[PET-OMat-S (machine-learned potential)] Ir2GeSi [Pmn21]: bulk modulus K = 190 GPa
[MACE-MPA-0 (machine-learned potential)] Zn3CdO4 [Amm2]: bulk modulus K = 114 GPa
[DFT-LDA] LiNaSe [P4/nmm]: bulk modulus K = 32 GPa
[revPBE] TaC [P63/mmc], initial structure: wurtzite: bulk modulus K = 254 GPa [measured: TaC (Fm-3m): bulk modulus 344 GPa (room-temperature experiment of Brown et al. 1966)]
[GGA-PBEsol] K4PCl [R-3m]: bulk modulus K = 11 GPa
[DFT-LDA] SnGeS2 [Pmn21]: bulk modulus K = 51 GPa
[GGA-PBEsol] TaAs [I41md], keeping the MoAs lattice: bulk modulus K = 259 GPa
[r²SCAN] Ga3As2Sb [P3m1]: bulk modulus K = 65 GPa
[MACE-MPA-0 (machine-learned potential)] Ru3PdSi4 [Amm2]: bulk modulus K = 168 GPa
[PET-OMat-S (machine-learned potential)] TaFePb2O6 [P4/mmm] (remark: not the ground state): bulk modulus K = 160 GPa
[SevenNet-l3i5+D3(BJ) (machine-learned potential)] PbHfZn2O6 [R3]: bulk modulus K = 153 GPa
[GGA-PBE] In3GaP4 [P-43m], on the lattice of In3GaAs4: bulk modulus K = 34 GPa
[r²SCAN] Ta [Im-3m], at 2 GPa: bulk modulus K = 211 GPa [measured: Ta (Im-3m) at ambient pressure: bulk modulus 197 GPa (polycrystal, 293 K)]
[SevenNet-l3i5 (machine-learned potential)] TeSiO4 [Cmmm]: bulk modulus K = 234 GPa
[PET-OMAD-S (machine-learned potential)] NbTaN2 [Pm]: bulk modulus K = 306 GPa
[GGA-PBEsol] B2 CoAl [Pm-3m]: bulk modulus K = 194 GPa [measured: bulk modulus 162 GPa]